Simulation summary

Co2FeSi [Fm-3m] | PBE0 | spin moment at the Co site: 1.59 μ_B | spin moment at the Fe site: 3.31 μ_B; vs observed: ordered moment = 1.2 μB (L2_1 full Heusler, for Co, 300 K, XMCD at L2), ordered moment = 2.6 μB (L2_1 full Heusler, for Fe, 300 K, XMCD at L2)
Heusler Co2TiAl [Fm-3m] | vdW-DF3-opt2 | spin moment at the Co site: 0.59 μ_B; vs observed: ordered moment = 0.35 μB (for Co)
RbCoF<sub>3</sub> [No. 221] | revPBE+D3 | spin moment at the Co site: 2.53 μ_B; vs observed: RbCoF3 (phase not stated): ordered moment = 3 μB (for Co, 4.2 K)
BaCoF<sub>4</sub> [No. 36] | PBE+D3 | spin moment at the Co site: 2.49 μ_B; vs observed: ordered moment = 3.4 μB (for Co, 4.7 K)
CoFe<sub>2</sub>O<sub>4</sub> [No. 74] | r2SCAN | spin moment at the Co site: 2.50 μ_B | spin moment at the Fe site: 3.80 μ_B
rutile-type CoF<sub>2</sub> | LDA | spin moment at the Co site: 2.37 μ_B; vs observed: ordered moment = 2.57 μB (rutile, powder, for Co, neutron diffraction)
alpha-CoI<sub>2</sub> [No. 164] | revPBE (remark: it relaxed far from the starting structure) | spin moment at the Co site: 2.38 μ_B
B2 CoAl [Pm-3m] | PBE | spin moment at the Co site: 0.00 μ_B